Computed values

r2SCAN gives Y3C(11-20) surface [R-3m, no. 166] (7.1 Å film) a calculated electronic band gap of 0.0 eV.
r2SCAN predicts that a (001)-oriented film of SrIrIn2 (about 8 Å thick, with Ga for the outermost In) has a calculated electronic band gap of 0.0 eV.
PBEsol gives CaSbO4 [P-1, no. 2] a calculated electronic band gap of 2.5 eV.
HSE06 predicts that Hf2ZrIrN [Cmcm, no. 63] has a calculated electronic band gap of 0.0 eV.
rVV10 predicts that P2S3 [Pmn21, no. 31] has a calculated electronic band gap of 2.1 eV.
r2SCAN gives Ag2Al(100) surface [P4/nmm, no. 129] (10.0 Å film) a calculated electronic band gap of 0.0 eV.
MS0 gives BeTl2SiTe4(100) surface [I-42m, no. 121] (12.5 Å film) a calculated electronic band gap of 0.6 eV.
r2SCAN predicts that Ag2ZnF5(001) surface [Cmcm, no. 63] (5.3 Å film) has a calculated electronic band gap of 0.0 eV.
r2SCAN gives RuNi2Ga3 [P4/mmm, no. 123] a calculated electronic band gap of 0.0 eV.
PBEsol predicts that Cs2PdS2(100) surface [Cmc21, no. 36] (7.4 Å film) has a calculated electronic band gap of 0.9 eV.
HSE06 gives the (001) surface of Nb2W [I4/mmm] (19.4 Å film) a calculated electronic band gap of 0.0 eV.
HSE06 predicts that Ti2NbGe [P21/m, no. 11] has a calculated electronic band gap of 0.0 eV.
HSE06+D3 predicts that an atomically thin sheet of InRhF6 [C2/m, no. 12] (1 layer) has a calculated electronic band gap of 4.0 eV.
r2SCAN predicts that Sr2LaAg6(10-10) surface [P6/mmm, no. 191] (14.2 Å film) has a calculated electronic band gap of 0.0 eV.
HSE06 gives KMnSbI6(11-20) surface [P312, no. 149] (15.1 Å film) a calculated electronic band gap of 3.1 eV.
PBEsol predicts that rhombohedral NaN3(11-20) surface (10.9 Å film) has a calculated electronic band gap of 4.0 eV.
HISS gives the (100) surface of ZrRu2Si2 [I4/mmm] (4.1 Å film) a calculated electronic band gap of 0.0 eV.
HSE06 gives VAl12(001) surface [Im-3, no. 204] (11.3 Å film) a calculated electronic band gap of 0.0 eV.
Experiment gives Mg0.4Cd0.6Te (alloy, F-43m) a band gap of 2.35 eV (film, 5 K). HSE06 gives ordered Mg0.4Cd0.6Te(11-20) surface [R3m, no. 160] (6.9 Å film) a calculated electronic band gap of 2.6 eV.
HSE12s gives HfRu2Ge [Fm-3m, no. 225] a calculated electronic band gap of 0.6 eV.
HSE06 gives AuAg2In4 [P-1, no. 2] a calculated electronic band gap of 0.0 eV.
PBEsol predicts that Zr2RhCo [Cmcm, no. 63] has a calculated electronic band gap of 0.0 eV.
OFR2 predicts that the (110) surface of Rh4Cu [I4/m] (12.6 Å film) has a calculated electronic band gap of 0.0 eV.
r2SCAN gives Sc8Sn3Bi [I4mm] a calculated electronic band gap of 0.0 eV.